Calculated properties

Calculations on Nb$_6$InGa in Pm$\bar{3}$, no. 200 (uniaxial strain ∥ [111]: +2.4%, transverse dimensions constant) with DFT (PBEsol) yield a uniaxial normal stress (compression negative) of 4.560 GPa.
Calculations on MgMn6Se5Te2 in R3m with PET-OMat-S (machine-learned potential) yield a VRH shear modulus G of 13.03 GPa, a VRH Young's modulus of 35.45 GPa, a C$_{11}$ of 62.21 GPa, a C$_{12}$ of 31.29 GPa, a C$_{13}$ of 31.20 GPa and a C$_{33}$ of 69.20 GPa.
Calculations on Na$_2$VS$_2$F in C2/m, no. 12 (at 4 GPa) with hybrid DFT (HSE06) yield a largest single-site spin moment (m$_{max}$) of 1.786 Bohr magnetons.
Calculations on Y$_4$SeS$_2$ in R$\bar{3}$m, no. 166 with SG4 yield an atomic volume of 23.2 Å^3/atom.
With rVV10, we obtain for C2H12Ga2N2 in P21/c (+1.5% shear strain between [001] and [010]) a computed bandgap of 4.51 eV.
Calculations on Ti$_2$CoPt$_2$Si$_4$ in P$\bar{3}$m1, no. 164 with hybrid DFT (HSE06) yield a computed bandgap of 0.00 eV.
Calculations on In4AlP3Sb2 in Imm2 with DFT (r2SCAN) yield an atomic volume of 28.1 Å^3/atom.
With PET-OMAD-S (machine-learned potential), we obtain for Li$_3$AgLu$_4$Se$_8$ in P$\bar{3}$m1, no. 164 a VRH shear modulus G of 26.18 GPa, a VRH Young's modulus of 67.22 GPa, a C$_{11}$ of 91.85 GPa, a C$_{12}$ of 37.76 GPa, a C$_{13}$ of 27.96 GPa and a C$_{33}$ of 95.00 GPa.
Calculations on rock-salt cadmium sulphide in Fm$\bar{3}$m, no. 225 ((110) plane strained biaxially by -4.5%) with SevenNet-l3i5+D3(BJ) (machine-learned potential) yield an atomic volume of 19.2 Å^3/atom. In the lab, unstrained CdS (F-43m) shows a volume of 24.81 Å³/atom (diffraction).
With MACE-MPA-0 (machine-learned potential), we obtain for WIr$_2$Co in I4/mmm, no. 139 a bulk modulus K of 324 GPa.
Calculations on Cu$_3$In in Fm$\bar{3}$m, no. 225 with HISS yield an atomic volume of 14.2 Å^3/atom.
Calculations on FeNi$_2$S$_4$ in C2/m, no. 12 with DFT (PBEsol) yield a net magnetization of 0.05 μ_B/atom.
Calculations on NbSi3C2Ge2 in P-4m2 with vdW-DF2 yield an atomic volume of 16.2 Å^3/atom.
Calculations on Ba$_4$MgAgSn$_4$ in Cm, no. 8 ([100], [010] shear strain component = +6.75%) with DFT (r2SCAN) yield a mean nearest-neighbour distance of 3.168 Å, a minimum distance from Ba to its nearest neighbors of 3.452 Å and a largest Ba–ligand distance in the first coordination shell of 4.732 Å.
Calculations on Fe$_2$Ga$_2$S$_5$ in P6$_3$/mmc, no. 194 with r²SCAN+rVV10 yield an a-axis length of 3.508 Å, a lattice parameter c of 28.85 Å, a theoretical density of 4.446 g cm⁻³ and a mean nearest-neighbour distance of 2.270 Å.
Calculations on Co$_3$Si in Pm$\bar{3}$m, no. 221 with MACE-MPA-0 (machine-learned potential) yield a VRH shear modulus G of 76.77 GPa, a VRH Young's modulus of 207.7 GPa, a C$_{11}$ of 282.6 GPa, a C$_{12}$ of 211.5 GPa, a C$_{44}$ of 127.7 GPa and a polycrystalline Poisson's ratio ν (Hill average) of 0.353.